Benchmark for SmOBr (P4/nmm)

Lattice constant c: calculated: DFT-PBEsol 7.946 Å; rev-vdW-DF2 7.633 Å | measured: 7.914 Å (PbFCl type); 7.909 Å; 7.904 Å (diffraction)
Formation energy: calculated: DFT-PBE -2.882 eV/atom; r2SCAN+D3(BJ) -3.1 eV/atom; DFT-PBEsol -2.743 eV/atom; DFT-r2SCAN -3.213 eV/atom; optB86b-vdW -3.036 eV/atom; r2SCAN+rVV10 -3.251 eV/atom; rev-vdW-DF2 -3.025 eV/atom | measured: -941.3 kJ/mol, or -3.252 eV per atom (formation enthalpy, with estimated heat capacities, at 298 K, by Knudsen effusion)